{"formula": "CsKTe", "sg": "F-43m", "xc": "AFQMC", "bulk modulus B [GPa]": 13}
{"formula": "AgCuCdGeS4", "sg": "I-4", "xc": "vdW-DF2", "cell volume per atom [Å³ per atom]": 24.5}
{"formula": "δ′-Ti2N", "sg": "I41/amd", "measured": "Ti2N (P42/mnm): formation enthalpy -397.4 kJ/mol (handbook value quoted as experimental)", "xc": "DFT (r2SCAN)", "heat of formation [eV/atom]": -1.45}
{"formula": "Mo2Al", "sg": "Cmcm", "xc": "DFT (r2SCAN)", "near-Fermi-level density of states (DOS, window half-width ≈ 0.2 eV) [states/eV per atom]": 0.526, "ħω_p (directional average) [eV]": 5.282, "(ρλ)_avg over directions [10⁻¹⁶ Ω m²]": 10.97}